First-principles data

Formula, Space group, Case, measured, Method, Remark, Calculated lowest direct bandgap [eV]
O3 Sc1 Y1, P3m1, -, -, PBE0, -, 6.551
wurtzite BP, P63mc, -, "BP (F-43m): smallest direct gap = 4.25 eV (film, photo- and electroreflectance)", GW (G0W0@PBE), -, 3.607
Cu2In2S3Se, C2, -1% biaxial strain in the (001) plane, "CuInS1.5Se0.5 (alloy, I-42d): band gap = 1.3 eV (film, spray pyrolysis)", DFT-PBEsol, doubtful: the gap is so narrow that the bands may be crossed or inverted, 0.030
Ge1 S2 Sb2 Te2, R3m, -, -, hybrid DFT (HSE06), -, 1.011